GaAlO3 (space group Cm), under uniaxial strain of +2% in the [010] direction, other dimensions fixed; LDA; calculated band gap 2.6 eV; vs measured: GaAlO3 (alloy, R-3c): band gap = 6.45 eV (film, XPS energy-loss onset)
KBiCrO3 (space group Imm2); PBE; density of states within about 0.2 eV of the Fermi level 0.261 states/eV per atom; spin polarisation near the Fermi level 41.23 %; largest spin moment on one atom 2.660 μB
In3N2P (space group P3m1); PBEsol; energy of formation 0.1 eV/atom
ordered Ta0.5Nb0.5W (space group C2/m), C2/m ordering, 44% unlike pairs; PET-OMat-S (machine-learned potential); energy relative to the P2/m order 0.755 meV/atom
PdCo2Ni (space group Pmm2); r2SCAN; net moment 1.2 μB/atom
h-MgO; rigid-ion Morse (force field); shear modulus (Hill average) 40.75 GPa; Young's modulus (Hill average) 111.0 GPa; energy relative to the rocksalt structure 94.59 meV/atom; vs measured: MgO (Fm-3m): Young's modulus = 332 GPa (Kodak Irtran 5); MgO (rock salt, Fm-3m): shear modulus = 130 GPa (293 K)
TlPbI3 (space group Pm-3m); GW (G₀W₀@PBE); calculated band gap 1.7 eV; vs measured: TlPbI3 (Cmcm): band gap = 2.25 eV (single crystal)
LiMoP2O8 (space group P2_1/c), uniaxial [100] strain of -3%; PBE; lattice constant a 4.920 Å; lattice constant b 8.473 Å; lattice constant c 8.083 Å; density 3.299 g/cm³; mean distance to the nearest neighbour 1.590 Å; shortest distance from O to its first shell of neighbours 1.480 Å